DFT results

Formula  Symmetry  Case  experiment  Functional  Compression modulus [GPa]
rock-salt NaBr  Fm-3m  -  bulk modulus 19.9 GPa (rocksalt, 293 K)  r2SCAN  23
ordered MgSn0.5Si0.5O3  R3, no. 146  -  -  MACE-MPA-0 (machine-learned potential)  155
Al5 B1 Sb6  P3m1, no. 156  -  -  PBEsol  57
Co2 In1 Sc1 Zr1  Cmmm, no. 65  -  -  PET-OMat-S (machine-learned potential)  112
Ag1 Na1 S1  I4/mmm, no. 139  -  -  PBE  22
ordered In0.5Ga0.5Te  P-6m2, no. 187  -  -  PBE+D3(BJ)  25
In3 P2 Sb1  P3m1, no. 156  -  -  PBEsol  57
B4 Co1 Fe3  C222, no. 21  -  -  PET-OMat-S (machine-learned potential)  256
B5N2As3  Imm2  -  -  GFN1-xTB (tight binding)  206
As1 Ga1  P63/mmc, no. 194  -  As1 Ga1 (F-43m): bulk modulus 78 GPa (single crystal, undoped, ultrasound)  PBEsol  83
ilmenite-type ZnSiO3  R-3  -  bulk modulus 216 GPa (powder, static compression to 12 GPa)  PBE  181
ordered GaP0.75Sb0.25  Amm2, no. 38  fixed In4P3Sb cell  -  GFN1-xTB (tight binding)  28
tetragonal LaC2  I4/mmm, no. 139  -  bulk modulus 76.3 GPa (tetragonal CaC2-type, 300 K, synchrotron powder XRD in diamond anvil cell)  PBE+D3(BJ)  101
Cs2ZnS2O6  R-3m  -  -  MACE-MPA-0+D3(BJ) (machine-learned potential)  47
ZnHfP2  R3m  -  -  PBE  63
As1 C3 Hf2 Zr2  R-3m, no. 166  -  -  PET-MAD-S 1.6 (machine-learned potential)  185
wurtzite InP  P63mc, no. 186  -  InP (F-43m): bulk modulus 71 GPa (from measured elastic constants)  PW91  61
TiSnS4  I-4  -  -  r2SCAN  15
N3 Sc2 Y1  Immm, no. 71  -  -  PET-OMat-S (machine-learned potential)  174
Hf2 Nb1 Si4 Ti1  Pmmm, no. 47  -  -  PET-OMat-S (machine-learned potential)  132
Ga2AlPSb2  Imm2  -  -  PET-OMat-S (machine-learned potential)  53
Cd2 Te3 Zn1  Imm2, no. 44  -  -  PBEsol  44
ordered BaCuP0.5Sb0.5  P-6m2, no. 187  -  -  PET-OMAD-S (machine-learned potential)  53
As1 Ga2 In1 P2  I-4m2, no. 119  -  -  GFN1-xTB (tight binding)  70